Calculated properties

formula; space group; case; measured; functional; remark; result
TaTiN2; R3m; -; -; r²SCAN; -; "largest atomic moment 0.35 μB; magnetisation 0.00 T; size of the spin polarisation at Fermi level 0.00 %; lead of parallel spins over the best other order -4.2 meV per magnetic atom"
Al2SbP; I-42d; -; -; r²SCAN; -; volume 25 Å³ per atom
Ni3B4; Immm; -; -; PBEsol; -; "shear modulus 85 GPa; Young's modulus 231 GPa"
SnMn2O6; P-31m; -; -; r2SCAN+rVV10; -; bulk modulus 236 GPa
SnMg2SrKSi; P4/nmm; -; -; r2SCAN+rVV10; -; formation energy -0.4 eV per atom
Ta3C2 (0001); P-3m1; -; -; r²SCAN; -; surface energy 2.6 J/m²
Co3NiRh4Ga8; Pm-3m; -; -; r²SCAN; -; "density 9.75 g/cm³; energy above competing phases 31 meV/atom; cohesive energy 4.42 eV/atom; states at Fermi level 0.31 per eV per atom"
Ga2SiO5; C2/m; -; -; HSE06; -; volume 12 Å³ per atom
NiCoB2 (110); P21/m; spin polarization neglected; -; r²SCAN; -; surface energy 2.3 J/m²
Y2Cs3I9; C2/c; -; -; PBEsol ΔSCF; -; Stokes shift of Ce³⁺ 0.58 eV
Cu2HgSiTe2Se2; C2; -; -; r2SCAN+rVV10; -; "flatness of the equilibrium shape 1.25; mean surface energy of the equilibrium shape 0.49 J/m²"
Cd2MgCa7O10; Cm; -; -; derived from a search for surface states (r2SCAN); may differ on a face or cut of like energy; share of the crystal's semilocal gap that the face keeps 93 %
Mg2TeSe; I-42d; -; -; r²SCAN; -; bulk modulus 43 GPa
PbPd2Nd2; P4/mbm; -; -; r²SCAN; -; formation energy -0.9 eV per atom
SnGa3Ag4Sc8; P4/mmm; neutral Ga vacancy (V_Ga), Ga-rich; -; r²SCAN; -; formation energy 2.0 eV
rock-salt ErSb; -; -; formation enthalpy -218 kJ/mol (direct-reaction calorimetry); r2SCAN+rVV10; -; formation energy -1.3 eV per atom